DFT results

In₃Se₂S₂ [#12], -3% equibiaxial strain in (001)
functional: r²SCAN
lowest Γ-point phonon frequency excluding acoustic modes (imaginary reported as negative): 61.90 1/cm

WGe₅C₆ [#21], cell parameters taken from WSi₅C₆
functional: PET-OMat-S (machine-learned potential)
lowest Γ-point phonon frequency excluding acoustic modes (imaginary reported as negative): 118.5 1/cm

orthorhombic perovskite InBiO₃ [#33], +2.4% equibiaxial strain in (001)
functional: GGA-PBEsol
V/N: 14.2 Å³ per atom
experiment: unstrained InBiO3 (Pna21): volume = 13.99 Å³/atom (diffraction)

YLaCN₂O₂ [#156], at a pressure of 10 GPa
functional: HISS+SOC
calculated energy gap: 5.73 eV

Ca₂Sr₂Rb₃CsAs₄ [#42], at a pressure of 1.5 GPa
functional: HSE
calculated energy gap: 1.93 eV

LuH₂Cl [#166]
functional: r²SCAN+rVV10
calculated Eg (direct): 2.135 eV

Ag₅Zr [#123]
functional: r²SCAN
D(E) averaged from about 0.4 eV below to about 0.4 eV above EF: 0.494 states/eV per atom

Rb₂SiH₆ [#225]
functional: LDA
lowest Γ-point phonon frequency excluding acoustic modes (imaginary reported as negative): 97.97 1/cm
average ε∞: 3.314
polarization-averaged long-wavelength refractive index: 1.821
signed birefringence (nε − nω): 0.000